When ZrSe2 (zirconium(IV) selenide) in P-3m1 is calculated with PBE+rVV10L, the lowest optical-branch frequency at the BZ center (negative for an imaginary mode) is 95.30 cm⁻¹. We ran DFT-PBE on ordered Zr0.4Ti0.6N in R-3m (-1% uniaxial strain along [1-100]) and found that its average Poisson strain is 0.258 %. We ran HSEsol on Nb2CaBaO6 in P4/mmm (at 10 GPa) and found that its calculated bandgap energy is 0.00 eV. We ran HSE06@PBE on Sn3ZrS8 in R-3m (-1% uniaxial strain along [0001]) and found that its calculated bandgap energy is 1.54 eV. We ran DFT-PBEsol on Al2GaPAs2 in Cm and found that its mean atomic volume is 22.0 Å3/atom. Experimentally, FeScGe (P-62m) has an ordered moment of 0.53 μB (for Fe, at 4 K, by neutron diffraction, on a single crystal). When FeScGe in P-62m is calculated with DFT-PBE, the D(E) averaged from about 0.2 eV below to about 0.2 eV above EF is 1.021 states/eV per atom, the spin polarization ratio near the Fermi energy is -48.95 % and the highest spin moment of any atom is 1.968 μ_B. We ran PET-OMAD-S (machine-learned potential) on ZnHgTe2 in R3m (-1% biaxial strain in the (0001) plane) (remark: without LO-TO splitting) and found that its top zone-centre optical mode is 175 cm⁻¹. We ran DFT-PBE on ZnMnNa2P2 in P-4m2 and found that its net spin moment is 0.00 μ_B/atom. When InAl3AsBi3 in Cm is calculated with DFT (r2SCAN), the ρ is 6.020 g/cc, the average nearest-neighbor distance is 2.642 Å, the length of lattice vector a is 14.69 Å, the unit-cell parameter b is 4.439 Å, the lattice parameter c is 7.710 Å and the β (conventional cell) is 100.0 deg. We ran DFT-PBE on In2CO in P-6m2 and found that its ΔEf is -0.07 eV atom⁻¹. When YAlO3 (yttrium monoaluminate) in R-3c (started as R3c) is calculated with DFT (r2SCAN), the total-energy difference E − E_R-3c is 0.00 meV atom⁻¹. We ran MACE-MPA-0 (machine-learned potential) on PdCoFe in P3m1 (-1% uniaxial strain along [0001]) and found that its mean atomic volume is 13.0 Å3/atom. In the lab, GaP (zincblende, F-43m) at ambient pressure shows a Poisson's ratio of 0.307. We ran r2SCAN+rVV10 on GaP (gallium monophosphide) in P6_3/mmc (at 1.5 GPa) and found that its elastic constant C33 is 31.87 GPa, its elastic constant C44 is 4.48 GPa and its Hill-averaged Poisson ratio is 0.306. When Ti3Cu2TeP6O24 in R3 (-1.5% biaxial strain in the (0001) plane) is calculated with DFT-PBEsol, the energy difference ΔE with respect to the unstrained lattice is 3.069 meV atom⁻¹ and the average in-plane normal stress (+ tensile, − compressive) is -2.413 GPa. In experiments on SiC (R3m), the volume is 10.33 Å³/atom (diffraction). We ran DFT (LDA) on SiC in C2/c and found that its mean atomic volume is 10.0 Å3/atom. When Cu3Mg3As4 in P-43m is calculated with MACE-MPA-0 (machine-learned potential), the mean atomic volume is 20.3 Å3/atom. We ran DFT-PBEsol on AlGaIn2Sb4 in Pm (-0.8% biaxial strain in the (100) plane) and found that its longest Sb–X distance (X = first-shell neighbor) is 2.819 Å and its relative change in the (100) interplanar spacing is 0.809 %. We ran DFT-PBEsol on In3Au in C2/m (-2.25% biaxial strain in the (001) plane, other dimensions held) (remark: doubtful) and found that its mean Fermi velocity ⟨vF⟩ is 9.795 10⁵ m/s and its energy difference ΔE with respect to the unstrained lattice is 7.524 meV atom⁻¹. We ran DFT-PBE on MoWN3F3 in Cm and found that its mean atomic volume is 15.9 Å3/atom. We ran DFT (r2SCAN) on AgZr in P4/mmm and found that its ΔEf is 0.00 eV atom⁻¹. We ran DFT-PBE on Pd2CoSi6 in Immm (remark: doubtful: it includes the strain energy of another functional's geometry) and found that its ΔEf is -0.29 eV atom⁻¹. We ran DFT-PBE on AgGaSSe in C2 (I212121 order) and found that its mean atomic volume is 24.0 Å3/atom. When L12 Cu3Pd in Pm-3m (+2% biaxial strain in the (001) plane, other dimensions held) is calculated with PET-OMat-S (machine-learned potential), the energy difference ΔE with respect to the unstrained lattice is 9.896 meV atom⁻¹ and the average in-plane normal stress (+ tensile, − compressive) is 5.810 GPa. We ran DFT-PBEsol on a 2D slab of MoSSe (+1% biaxial strain in its plane) and found that its calculated smallest valence-to-conduction band gap at the same k-point is 1.594 eV.